DFT results

Formula; Space group; System; lab value; Theory; Remark; Result
CuGaPCl; I2_12_12_1; (100) plane strained biaxially by +1%; -; GGA-PBEsol; -; "energy relative to the unstrained cell 0.281 meV/atom; mean in-plane stress, positive in tension 0.568 GPa"
HfTiS4; P-3m1; -1% biaxial strain in the (0001) plane; -; optB88-vdW; -; "energy relative to the unstrained cell 2.301 meV/atom; mean in-plane stress, positive in tension -1.794 GPa"
HfN; F-43m; -; -; GGA-PBEsol; -; "density of states within about 0.2 eV of the Fermi level 0.328 states/eV per atom; mean Fermi velocity 7.370 10⁵ m/s"
NaCl-type GaN; -; -; bulk modulus = 208 GPa (NaCl type, high-pressure phase, equation-of-state fit, high-pressure X-ray diffraction); GGA-PBEsol; -; bulk modulus 232 GPa
Zr3GeO8; Pmmm; +3% axial strain in the [010] direction; unstrained Zr3GeO8 (I-42m): volume = 10.91 Å³/atom (diffraction); PET-MAD-S 1.6+D3(BJ) (machine-learned potential); -; volume 12 Å³ per atom
TiMo3S8; P-6m2; (0001)-plane biaxial strain: -3%, cell clamped out of plane; -; PBE+D3(BJ); doubtful: the average over energy may be far from the value at the Fermi level itself, and can even change the other way; density of states within about 0.4 eV of the Fermi level 0.145 states/eV per atom
ordered SrZr0.5Ti0.5O3; P4/mbm; -; -; GGA-PBEsol; -; formation energy -3.3 eV per atom
Ni4P3S5; R3; -; -; r²SCAN; -; "density 4.748 g/cm³; mean distance to the nearest neighbour 2.166 Å; lattice constant a 7.893 Å; lattice constant c 9.491 Å; mean distance from the P site to its 4 nearest neighbours 2.249 Å"
ordered SnGePI0.5Br0.5; -; freestanding sheet, strained +0.75% along both in-plane axes; -; GGA-PBE; doubtful: the k-points may have missed a band edge, or a crossing of bands; electron affinity 4.2 eV
A15 Mo3Ga; Pm-3n; -; a = 4.943 Å (β-W type); r²SCAN; -; "lattice constant a 4.942 Å; density 9.836 g/cm³; mean distance to the nearest neighbour 2.544 Å; shortest distance from Mo to its first shell of neighbours 2.471 Å; longest distance from Mo to its first shell of neighbours 3.027 Å"
W4S5Se3; P3m1; -1.5% biaxial strain in the (0001) plane, other dimensions held; -; LDA; -; hole mass (harmonic mean over directions) 0.820 m_e
thortveitite-type Mg2As2O7; C2/m; -; -; GW (G₀W₀@PBE); -; computed band gap 5.8 eV
NiCu3; Pm-3m; -; -; GGA-PBE; -; volume 12 Å³ per atom
HgV2P4O14; P-1; -; a = 4.848, b = 6.892, c = 8.077 Å (single crystal, single-crystal X-ray diffraction, on the paper's own axes); r²SCAN; -; "lattice constant a 4.836 Å; lattice constant b 6.935 Å; lattice constant c 8.052 Å; density 4.182 g/cm³; mean distance to the nearest neighbour 1.589 Å; shortest distance from V to its first shell of neighbours 1.935 Å"
ordered In0.5Ga0.5Sb; P3m1; -; -; LDA; doubtful; "shear modulus (Hill average) 26.43 GPa; Young's modulus (Hill average) 67.35 GPa; elastic constant C11 86.76 GPa; elastic constant C12 33.68 GPa; elastic constant C13 25.18 GPa; elastic constant C33 106.5 GPa"
Zn; R-3m; -; -; PET-MAD-S 1.6 (machine-learned potential); doubtful: it relaxed to a cell whose proportions differ from the given one's by over 8%; "elastic constant C11 64.38 GPa; elastic constant C12 78.99 GPa; elastic constant C13 68.83 GPa; elastic constant C33 79.65 GPa; elastic constant C44 -16.08 GPa"
ordered PbS0.5Se0.5; C2/m; -; -; MACE-MPA-0 (machine-learned potential); -; volume 29 Å³ per atom
SnGe3O8; R-3; -; -; GGA-PBEsol; -; volume 9 Å³ per atom
MnPtCoPd; P4mm; -; -; WC; not the ground state; "density of states within about 0.2 eV of the Fermi level 0.848 states/eV per atom; mean Fermi velocity 3.203 10⁵ m/s; spin polarisation near the Fermi level -59.55 %; largest spin moment on one atom 3.650 μB"
AuCu3-type ScIn3; Pm-3m; (001) plane strained biaxially by -2%; unstrained ScIn3 (Pm-3m): volume = 22.18 Å³/atom (diffraction); GGA-PBEsol; -; volume 22 Å³ per atom
PtNi2; Immm; -; -; r²SCAN; -; computed band gap 0.0 eV
ordered Al0.75In0.25P; P-43m; (001) plane strained biaxially by +0.5%; -; PBE+D3; -; lowest optical phonon at the zone centre (negative if imaginary) 97.50 cm⁻¹
Au2Bi; P6_3/mmc; -; Au2Bi (Fd-3m): volume = 20.87 Å³/atom (diffraction); GGA-PBEsol; -; volume 21 Å³ per atom
CsCl; Pm-3m; (110) plane strained biaxially by -1.5%; -; MS2; -; "energy relative to the unstrained cell 2.643 meV/atom; mean in-plane stress, positive in tension -0.575 GPa"
InAsNi2O6; R3; -; -; GGA-PBEsol; without LO-TO splitting; highest zone-center phonon 633 cm⁻¹
LaAlSi2O7; C2; -; -; MACE-MPA-0+D3(BJ) (machine-learned potential); -; bulk modulus 145 GPa
HgIn; R-3m; -; -; RPBE+D3; -; "density of states within about 0.2 eV of the Fermi level 0.439 states/eV per atom; mean Fermi velocity 11.91 10⁵ m/s"
ordered InP0.5As0.5; P-4m2; -; -; LAK; -; lowest optical phonon at the zone centre (negative if imaginary) 69.99 cm⁻¹
K2AgBi; Cmcm; -1.5% axial strain in the [100] direction; -; GLLB-SC; -; hole mass (harmonic mean over directions) 1.679 m_e
ordered GaP0.25As0.25Sb0.5; P1; P1 ordered phase, 58% dissimilar pairs; -; SevenNet-l3i5 (machine-learned potential); -; formation energy -0.2 eV per atom
SrAl2HfO6; P4/mmm; on the lattice of BaAl2HfO6; -; r²SCAN; -; "mean distance to the nearest neighbour 2.000 Å; mean distance from the Sr site to its 12 nearest neighbours 2.766 Å"
Ta3GeSn2; P3m1; -; -; r²SCAN; -; "density 10.34 g/cm³; mean distance to the nearest neighbour 2.702 Å; lattice constant a 4.452 Å; lattice constant c 7.977 Å; mean distance from the Ta site to its 4 nearest neighbours 2.719 Å"